DFT results

Ac2H3As3O9 (Pnma); r2SCAN; V/N 14.4 Å^3/atom
AgCuF3 (P21/c, monoclinic); r²SCAN+U+rVV10; V/N 12.2 Å^3/atom
Ba3Np2O7 (I4/mmm); r2SCAN; V/N 18.3 Å^3/atom
pyrochlore Gd2Hf2O7; r²SCAN+rVV10; V/N 13.2 Å^3/atom
InSb2Se (P-1, triclinic); r²SCAN+rVV10; V/N 32.8 Å^3/atom
TbPd2Ge (Pnma); r2SCAN; V/N 18.2 Å^3/atom
Ag8Ga7SbO16 (P1, triclinic); r²SCANh; V/N 13.7 Å^3/atom
NaYP2O7 (P21, monoclinic); r2SCAN; V/N 13.9 Å^3/atom
Ba3PbTa2O9 (P-3m1, trigonal); r2SCAN; V/N 15.8 Å^3/atom
Th2Co2Tl (P4/mbm, tetragonal); r2SCAN; V/N 21.0 Å^3/atom
rutile TiO2; HSE06; V/N 10.3 Å^3/atom; vs measured: volume 10.39 Å³/atom (300 K, diffraction)
Li2AgSn (F-43m, cubic); r2SCAN; V/N 17.5 Å^3/atom; vs measured: volume 17.58 Å³/atom (diffraction)